DFT (PBEsol) run on orthorhombic iron diboride (No. 62), under 20 GPa pressure finished: cell volume per atom = 6.7 A^3/atom [measured: FeB2 (P6/mmm) at ambient pressure: volume 8.12 Å³/atom (diffraction)]
r2SCAN+SOC run on Ti6GeSi (P-6m2) finished: cell volume per atom = 15.7 A^3/atom
DFT (PBEsol) run on Hf3Au2 (I4/mmm) finished: cell volume per atom = 19.4 A^3/atom
DFT-LDA run on trigonal ordered Mg0.25Cd0.75Te (No. 156) finished: cell volume per atom = 32.9 A^3/atom